NbRuIrCu [No. 47] was studied in r²SCAN, where its enthalpy of formation equals -0.26 eV/atom.
Within HSE, HfZr3Ga4 [No. 8] is found to have an enthalpy of formation of -0.69 eV/atom.
Hf2ZrVZn2Ga2 [No. 21] was studied in r²SCAN, where its enthalpy of formation equals -0.29 eV/atom.
TaPd3 [No. 194] was studied in r²SCAN, where its enthalpy of formation equals -0.45 eV/atom. Experiment gives TaPd3 (I4/mmm) a formation enthalpy of -144.4 kJ/mol, or -0.3742 eV/atom (direct synthesis calorimetry at 1473 K).
B4AsP3 [No. 8] was studied in RPA@r2SCAN, where its enthalpy of formation equals -0.40 eV/atom.
Within DFT-LDA, Ta4WC2N3 [P3m1] is found to have an enthalpy of formation of -1.01 eV/atom.
Within GGA-PBEsol, ZrNi2As2 [No. 164] is found to have an enthalpy of formation of -0.67 eV/atom.
LaAg2GeSi [No. 107] was studied in HSE, where its enthalpy of formation equals -0.51 eV/atom.
Ba5SrO2S4 [C2/m] was studied in SevenNet-0 (machine-learned potential), where its enthalpy of formation equals -2.22 eV/atom.
Pt2Ga2Al [No. 164] was studied in r²SCAN, where its enthalpy of formation equals -0.80 eV/atom.
Within optB86b-vdW, PbGe2Br6 [No. 12] (remark: doubtful: it includes the strain energy of another functional's geometry) is found to have an enthalpy of formation of -0.85 eV/atom.
Zr8Pt2AgAu [No. 139] was studied in MS2 (remark: doubtful: it includes the strain energy of another functional's geometry), where its enthalpy of formation equals -0.51 eV/atom.
Within PET-OMat-S (machine-learned potential), SnGe7 [No. 146] is found to have an enthalpy of formation of 0.12 eV/atom.
Within r²SCAN, ZnHg3S2Te2 [No. 160] is found to have an enthalpy of formation of -0.27 eV/atom.
Within optB88-vdW, Ga7N2P5 [No. 160] (remark: doubtful: it includes the strain energy of another functional's geometry) is found to have an enthalpy of formation of -0.29 eV/atom.
Within PET-MAD-S 1.6 (machine-learned potential), La2SbTe [R3m] is found to have an enthalpy of formation of -1.67 eV/atom.
Pb4GeTe5 [No. 139] was studied in HSE, where its enthalpy of formation equals -0.35 eV/atom.
silicon phosphide (SiP) [No. 160] was studied in RPA@r2SCAN, where its enthalpy of formation equals -0.17 eV/atom. Experiment gives SiP (Cmc21) a formation enthalpy of -0.321 eV/atom (298 K).
Within r²SCAN, Zn5Se3Te2 [No. 160] is found to have an enthalpy of formation of -0.70 eV/atom.
Within rev-vdW-DF2, Hf2ZrTi3N6 [No. 12] (remark: doubtful: it includes the strain energy of another functional's geometry) is found to have an enthalpy of formation of -1.95 eV/atom.
VFe2Ga [No. 225] was studied in r²SCAN, where its enthalpy of formation equals -0.13 eV/atom.
Li2TlP [No. 225] was studied in GGA-PBEsol, where its enthalpy of formation equals -0.34 eV/atom.
Within r²SCAN, Zr2TiPd3Zn6 [Imm2] is found to have an enthalpy of formation of -0.47 eV/atom.
Within LAK, Sc8In2AlGa [Imm2] (remark: doubtful: it includes the strain energy of another functional's geometry) is found to have an enthalpy of formation of -0.41 eV/atom.
Cd2Mg2S3Se [No. 160] was studied in DFT-LDA, where its enthalpy of formation equals -1.02 eV/atom.
Zr4Cu3PdAl4 [P2/m] was studied in HSE, where its enthalpy of formation equals -0.54 eV/atom.
Within DFT-LDA, Ra2ZnSeO6 [No. 225] is found to have an enthalpy of formation of -1.97 eV/atom.
Within HSE, Tl3Cd2Cl7 [No. 139] is found to have an enthalpy of formation of -1.15 eV/atom.
Ti3Bi [No. 223] was studied in HSE (remark: doubtful: it includes the strain energy of another functional's geometry), where its enthalpy of formation equals -0.14 eV/atom.
Within r²SCAN, ZrReSi [No. 189] is found to have an enthalpy of formation of -0.84 eV/atom.
Within r²SCAN, BaSnTeO6 [No. 188] is found to have an enthalpy of formation of -1.96 eV/atom.
Within r2SCAN+rVV10, GaPSiTe [No. 156] is found to have an enthalpy of formation of -0.14 eV/atom.